crystal & symmetry & case & theory & remark & result & measured \\
\hline
orthorhombic OsB2 & Pmmn & -1% biaxial strain in the (001) plane & HSEsol & - & density of states within about 0.2 eV of the Fermi level 0.131 states/eV per atom; energy relative to the unstrained cell 4.340 meV/atom; mean in-plane stress, positive in tension -7.964 GPa & - \\
L21 MnCo2Sn & - & - & MN15-L & - & density of states within about 0.2 eV of the Fermi level 0.711 states/eV per atom; mean Fermi velocity 3.688 10⁵ m/s; spin polarisation near the Fermi level -46.71 %; largest spin moment on one atom 3.798 μB & ordered moment = 3.6 μB (L2_1, for Mn) \\
Ge4CuSSe4 & R3m & - & r2SCAN & doubtful: it relaxed to a cell whose proportions differ from the given one's by over 8% & density of states within about 0.2 eV of the Fermi level 0.225 states/eV per atom; shear modulus (Hill average) 12.16 GPa; Young's modulus (Hill average) 32.09 GPa; elastic constant C11 93.71 GPa; elastic constant C12 43.11 GPa; elastic constant C13 19.86 GPa & - \\
NbAg4 & I4/m & -1% biaxial strain in the (001) plane & HSE06 & - & density of states within about 0.2 eV of the Fermi level 0.639 states/eV per atom; energy relative to the unstrained cell 1.007 meV/atom; mean in-plane stress, positive in tension -1.075 GPa & - \\
HfZrSe3Te & P3m1 & - & LDA+SOC & - & density of states within about 0.2 eV of the Fermi level 0.208 states/eV per atom & - \\
AgSbTe2 & R-3m & - & LDA (VWN) & - & density of states within about 0.2 eV of the Fermi level 0.262 states/eV per atom; mean Fermi velocity 7.512 10⁵ m/s & - \\
Zn3Ag & Cmmm & on the lattice of Cd3Ag & PBEsol & - & density of states within about 0.2 eV of the Fermi level 0.335 states/eV per atom; mean Fermi velocity 10.16 10⁵ m/s & - \\
CaCu2AlS4 & I-42m & on the lattice of CaAg2AlS4 & r2SCAN & doubtful: the average over energy may be far from the value at the Fermi level itself, and can even change the other way & density of states within about 0.2 eV of the Fermi level 0.372 states/eV per atom & - \\
PdZn3N & Pm-3m & - & r2SCAN & - & density of states within about 0.2 eV of the Fermi level 0.354 states/eV per atom; Drude plasma energy (mean over directions) 5.288 eV; resistivity times mean free path, ρλ (mean over directions) 11.21 10⁻¹⁶ Ω m² & - \\
CaAl & P6_3/mmc & - & r2SCAN & doubtful & density of states within about 0.2 eV of the Fermi level 0.477 states/eV per atom & - \\
PtNi & R-3m & -1% biaxial strain in the (11-20) plane & optB86b-vdW & - & density of states within about 0.2 eV of the Fermi level 1.491 states/eV per atom; mean Fermi velocity 3.252 10⁵ m/s; spin polarisation near the Fermi level -60.88 %; largest spin moment on one atom 0.741 μB & unstrained Ni0.5Pt0.5 (alloy, Fm-3m): ordered moment = 0.28 μB (for Ni, magnetic diffuse neutron scattering) \\
YHfAu2Ge2 & P-3m1 & - & r2SCAN & doubtful: it relaxed to a cell whose proportions differ from the given one's by over 8% & density of states within about 0.2 eV of the Fermi level 0.494 states/eV per atom & - \\
PdCu & C2/m & on the lattice of PdAu & r2SCAN+D3(BJ) & - & density of states within about 0.2 eV of the Fermi level 0.564 states/eV per atom; mean Fermi velocity 4.293 10⁵ m/s & - \\
AlInGa2N2As2 & Pm & +3% biaxial strain in the (001) plane & PBEsol+D3(BJ) & - & density of states within about 0.2 eV of the Fermi level 0.025 states/eV per atom & - \\
WRuNi2 & I-4m2 & - & WC & - & density of states within about 0.2 eV of the Fermi level 0.888 states/eV per atom; mean Fermi velocity 2.797 10⁵ m/s & - \\
Ba2ZnCd & P4/mmm & on the lattice of Ba2ZnIn & r2SCAN & - & density of states within about 0.2 eV of the Fermi level 0.761 states/eV per atom; mean Fermi velocity 5.379 10⁵ m/s; Drude plasma energy (mean over directions) 4.550 eV; Drude plasma energy (in the basal plane) 4.519 eV; Drude plasma energy (along c) 4.612 eV; resistivity times mean free path, ρλ (mean over directions) 15.73 10⁻¹⁶ Ω m² & - \\